Within SevenNet-l3i5 (machine-learned potential), MgCd$_3$ZnTe$_5$ (Cm) (remark: without LO-TO splitting) is found to have a highest-frequency Γ mode without LO–TO splitting of 233 cm⁻¹.
LuInGa$_2$O$_6$ (P$\bar{3}$m1) was studied in SevenNet-l3i5 (machine-learned potential) (remark: without LO-TO splitting), where its highest-frequency Γ mode without LO–TO splitting equals 641 cm⁻¹.
BaCuNiP$_2$ (I$\bar{4}$m2) was studied in MACE-MPA-0 (machine-learned potential) (remark: without LO-TO splitting), where its highest-frequency Γ mode without LO–TO splitting equals 274 cm⁻¹.
Within DFT-LDA, B$_2$NP (P$\bar{6}$m2) (remark: without LO-TO splitting) is found to have a highest-frequency Γ mode without LO–TO splitting of 1373 cm⁻¹.
PdCo$_2$Pt$_3$Ni$_2$ (P4mm) was studied in MACE-MPA-0 (machine-learned potential) (remark: without LO-TO splitting), where its highest-frequency Γ mode without LO–TO splitting equals 220 cm⁻¹.
Sc$_3$In$_2$AlN$_6$ (Cm) was studied in SevenNet-l3i5+D3(BJ) (machine-learned potential) (remark: without LO-TO splitting), where its highest-frequency Γ mode without LO–TO splitting equals 646 cm⁻¹.
ordered W$_{0.75}$Mo$_{0.25}$C (Amm2) was studied in MACE-MPA-0 (machine-learned potential) (remark: without LO-TO splitting), where its highest-frequency Γ mode without LO–TO splitting equals 637 cm⁻¹.
Hg$_2$Nb$_2$O$_7$ pyrochlore (+1% (001) biaxial strain) was studied in MACE-MPA-0 (machine-learned potential) (remark: without LO-TO splitting), where its highest-frequency Γ mode without LO–TO splitting equals 813 cm⁻¹.
Within r2SCAN meta-GGA, h-magnesium oxide (under 8 GPa) (remark: without LO-TO splitting) is found to have a highest-frequency Γ mode without LO–TO splitting of 592 cm⁻¹. In the lab, MgO (rocksalt, Fm-3m) at ambient pressure shows a highest zone-centre phonon of 396 cm⁻¹ (single crystal, 300 K, infrared spectroscopic ellipsometry).
InBN2 (P-4m2) was studied in r²SCAN+D3(BJ) (remark: without LO-TO splitting), where its highest-frequency Γ mode without LO–TO splitting equals 900 cm⁻¹.
Within DFT (PBEsol), Pt2AgZn (Pmmm) (+1% biaxial strain in the (100) plane) (remark: without LO-TO splitting) is found to have a highest-frequency Γ mode without LO–TO splitting of 196 cm⁻¹.
Within DFT (PBE), InGaAlAs$_3$ (P3m1) (+1.5% uniaxial strain parallel to [11$\bar{2}$0]) (remark: without LO-TO splitting) is found to have a highest-frequency Γ mode without LO–TO splitting of 346 cm⁻¹.
Within GFN1-xTB (tight binding), titanium dioxide(B) (under 2 GPa) (remark: without LO-TO splitting) is found to have a highest-frequency Γ mode without LO–TO splitting of 758 cm⁻¹. As measured, TiO2 (C2/m) has a highest zone-centre phonon of 857 cm⁻¹ (nanostructure, Raman spectroscopy).
Within PET-OMAD-S (machine-learned potential), AlCu (P4/mmm) (+2% (110) biaxial strain, out-of-plane dimension fixed) (remark: doubtful: it relaxed to a cell whose proportions differ from the given one's by over 8%; without LO-TO splitting) is found to have a highest-frequency Γ mode without LO–TO splitting of 235 cm⁻¹.
Within DFT (PBEsol), K$_2$TaNbO$_6$ (Amm2) (+1.5% (001) biaxial strain) (remark: without LO-TO splitting) is found to have a highest-frequency Γ mode without LO–TO splitting of 851 cm⁻¹.
CuPt-ordered Ga$_{0.5}$Al$_{0.5}$As (-1.5% uniaxial strain parallel to [0001]) was studied in GFN1-xTB (tight binding) (remark: without LO-TO splitting), where its highest-frequency Γ mode without LO–TO splitting equals 331 cm⁻¹.
KMgSb (P4/nmm) (using the KMgBi cell parameters) was studied in AM05 (remark: without LO-TO splitting), where its highest-frequency Γ mode without LO–TO splitting equals 262 cm⁻¹.
Within PET-OMAD-S (machine-learned potential), PbSnS$_2$ (R$\bar{3}$m) (remark: without LO-TO splitting) is found to have a highest-frequency Γ mode without LO–TO splitting of 221 cm⁻¹.
ScAu$_2$ (I4/mmm) was studied in revPBE (remark: without LO-TO splitting), where its highest-frequency Γ mode without LO–TO splitting equals 183 cm⁻¹.
beta-tin silicon was studied in DFT (PBEsol) (remark: without LO-TO splitting), where its highest-frequency Γ mode without LO–TO splitting equals 341 cm⁻¹. In experiments on Si (Fd-3m), the highest zone-centre phonon is 521 cm⁻¹ (at room temperature, by Raman spectroscopy).
Within PET-OMat-S (machine-learned potential), Ga$_2$SbB$_3$N$_6$ (P3m1) (remark: without LO-TO splitting) is found to have a highest-frequency Γ mode without LO–TO splitting of 1104 cm⁻¹.
SrAl2SnO6 (R32) was studied in MACE-MPA-0 (machine-learned potential) (remark: without LO-TO splitting), where its highest-frequency Γ mode without LO–TO splitting equals 753 cm⁻¹.
YAuAl (F$\bar{4}$3m) was studied in MACE-MPA-0 (machine-learned potential) (remark: without LO-TO splitting), where its highest-frequency Γ mode without LO–TO splitting equals 195 cm⁻¹.
rock-salt VC (Fm-3m) was studied in optB86b-vdW (remark: without LO-TO splitting), where its highest-frequency Γ mode without LO–TO splitting equals 556 cm⁻¹.